DFT results

Ba2ZnV2O8 (space group P21/c) by revPBE => volume 16 Å3/atom [measured: volume 15.12 Å³/atom (diffraction)]
galenobismutite (PbBi2S4) by revTPSS => C33 83.9 GPa, C44 38.2 GPa, C66 27.1 GPa
CsTi3Bi5 (space group P6/mmm) by LAK, Reuss's bound, as under hydrostatic pressure => B0 18 GPa
cubic CeIr2 (space group No. 227) by DFT-PBE => volume 18 Å3/atom
BaV2O6·H2O (space group P212121) by PBE0 => C33 30.5 GPa, C44 11.9 GPa, C66 25.5 GPa
PbTaSe2 (space group P-6m2) by DFT (LDA) => unit cell dimension a 3.395 Å, lattice parameter c 9.259 Å [measured: a = 3.45, c = 9.35 Å (alpha phase, hexagonal, X-ray diffraction)]
filled skutterudite LaFe4Sb12 by DFT-PBE => B0 87 GPa [measured: bulk modulus 89 GPa (skutterudite, 298 K, 99% dense)]
wurtzite AlN (space group P63mc) by DFT-PBEsol => C33 352 GPa, C44 111 GPa, C66 121 GPa [measured: C33 395 GPa (hexagonal, single crystal, 298 K), C44 118 GPa (hexagonal, single crystal, 298 K), C66 135 GPa (wurtzite, 300 K, from (C11-C12)/2)]
orthorhombic ErFeO3 (space group No. 62) by RPBE => electronic dielectric constant 10.1
bismuthinite (Bi2S3) by r2SCAN0 (remark: the highest of several in any direction) => zone-center LO phonon frequency 326 1/cm
B2 CsBr by vdW-DF-cx => longitudinal sound velocity 2.54 km s⁻¹, transverse elastic wave velocity 1.52 km s⁻¹, Debye temperature θD 148 K [measured: longitudinal speed of sound 2.478 km/s (CsCl type, single crystal, 298 K, Hill average of single-crystal constants, ultrasonic pulse), transverse speed of sound 1.413 km/s (CsCl type, single crystal, 286 K, Hill average of single-crystal constants, ultrasonic pulse), Debye temperature 148.8 K (from elastic constants, elastic constants at 4.2 K)]
hcp Mg by DFT-PBE => unit cell dimension a 3.195 Å, lattice parameter c 5.190 Å [measured: a = 3.209, c = 5.211 Å (hcp)]